With DFT-PBEsol, we obtain for In6S7 in P21/m (+0.8% strain applied along the [010] axis) (remark: doubtful: the gap is so narrow that the bands may be crossed or inverted) a computed VBM–CBM gap of 0.03 eV. Experimentally, unstrained In6S7 (P21/m) has a band gap of 0.75 eV (intrinsic dark conductivity).

Calculations on HfSi4C4Sn in Cm (ε_biax = +1.5% in the (001) plane) with optB88-vdW yield a computed VBM–CBM gap of 0.00 eV.

With DFT-r2SCAN, we obtain for scheelite-type PbWO4 in I41/a a computed VBM–CBM gap of 3.52 eV. Experiment gives it a band gap of 3.9 eV (scheelite).

Calculations on Pb3Nb2TiO9 in P-3m1 with optB86b-vdW yield a computed VBM–CBM gap of 0.00 eV.

With DFT-HSE06, we obtain for AgPt3Cu2Al3 in Pmm2 a computed VBM–CBM gap of 0.00 eV.

Calculations on SbIn3S4Te2 in Cm with WC yield a computed VBM–CBM gap of 1.53 eV.

Calculations on Ti5Cu6Al in Immm (ε_biax = +1.6% in the (010) plane) with DFT-HSE06 yield a computed VBM–CBM gap of 0.00 eV.

Calculations on Fe2NiB3 in R32 (using the Fe2RuB3 cell parameters) with HISS yield a computed VBM–CBM gap of 0.00 eV.

With DFT-HSE06, we obtain for RuPt4NiSi4 in Amm2 (+1% uniaxial strain along [100], other dimensions held) a computed VBM–CBM gap of 0.00 eV.

Calculations on C10H4O2S4 in P-1 with HSE06+D3 yield a computed VBM–CBM gap of 1.96 eV.

Calculations on C5H5ClIN in P21/m (-1.5% uniaxial strain along [001]) with r²SCAN+D3(BJ) yield a computed VBM–CBM gap of 2.36 eV.

With DFT-r2SCAN, we obtain for TiWCoCu in Pm a computed VBM–CBM gap of 0.00 eV.

With MS1, we obtain for C18H4I4N4S4 in P-1 (at 6 GPa) a computed VBM–CBM gap of 1.35 eV.

With DFT-PBEsol, we obtain for Rb2ZnSnTe4 in I-42m (-1.5% strain applied along the [001] axis) a computed VBM–CBM gap of 0.62 eV.

With B3PW91, we obtain for C10H10AuN2S8 in P-1 a computed VBM–CBM gap of 0.79 eV.

With HSE06+D3, we obtain for C17H22B10 in P-1 a computed VBM–CBM gap of 2.76 eV.

With v2-sregTM, we obtain for L12 TiCo3 a computed VBM–CBM gap of 0.00 eV.

Calculations on TaCo in P21/m with DFT-PBEsol (remark: doubtful: it relaxed to a cell whose proportions differ from the given one's by over 8%) yield a computed VBM–CBM gap of 0.00 eV.

Calculations on SrCaSn2O6 in P4/mmm with DD-r²SCANH yield a computed VBM–CBM gap of 4.54 eV.

With revPBE0, we obtain for Rb2KNb3O9 in P3m1 (at 12 GPa) a computed VBM–CBM gap of 4.22 eV.

Calculations on Sc4As2PSe in P4/mmm with DFT (LDA) yield a computed VBM–CBM gap of 0.00 eV.

Calculations on Ru4ZnGa5 in P4/mmm with PBEsol+DMFT yield a computed VBM–CBM gap of 0.00 eV.

Calculations on MnCu14Ge in P4/mmm with DFT-HSE06 yield a computed VBM–CBM gap of 0.00 eV.

Calculations on AuPTe in Cm (-1.2% strain applied along the [010] axis) with DFT-PBEsol yield a computed VBM–CBM gap of 0.00 eV.